Computed values

compound	symmetry	system	functional	remark	ionization potential (IP) [eV]	lab value
diamond cubic Si	Fd-3m	(111) surface, 6.3 Å film, hydrogen-capped	LAK	-	5.2	-
sphalerite (ZnS)	-	(110) slab, t_film = 11.4 Å	DFT-LDA	-	6.2	ionisation energy 7.5 eV ((110) face, photoemission)
Bi2ScSbSe2Te4	#6	freestanding sheet, N = 2 layers	DFT-LDA	doubtful	5.2	-
B1 LiCl	-	(001) slab, t_film = 7.6 Å	GGA-PBEsol	-	7.0	-
ordered Ge0.5Si0.5O2	#31	(010) slab, t_film = 17.3 Å	GGA-PBE	-	8.3	-
ZrSnN2Cl2	-	freestanding sheet	LAK	-	7.4	-
Sb2Te3	R-3m	sheet, 2 layers	PBE+D3(BJ)	-	4.7	-
ordered Ga0.5Al0.5P	#26	(010) slab, t_film = 13.3 Å	GGA-PBEsol	-	5.4	-